H4 Li1 Pd3 in #221 / r²SCAN / average volume per atom: 8 A^3/atom
Cd3 Cs2 S1 Se3 in #5, no spin / r²SCAN / average volume per atom: 32 A^3/atom
Ca2 P3 Pt1 Zn2 in #194 / r²SCAN / average volume per atom: 19 A^3/atom
Ir2ZnSn2 in P-4c2 / r²SCAN / average volume per atom: 18 A^3/atom
Y2WO6 in Pbcn / HSE06 / average volume per atom: 13 A^3/atom [measured: Y2WO6 (P212121): volume 12.98 Å³/atom (diffraction)]
columbite-type NiV₂O₆ / r²SCAN+U / average volume per atom: 10 A^3/atom [measured: NiV2O6 (P-1): volume 10.88 Å³/atom (diffraction)]
Al5 Cu1 Nb2 in #123 / r²SCAN / average volume per atom: 16 A^3/atom
GaN in P42/mnm / r²SCAN / average volume per atom: 12 A^3/atom [measured: GaN (P63mc): volume 11.52 Å³/atom (diffraction)]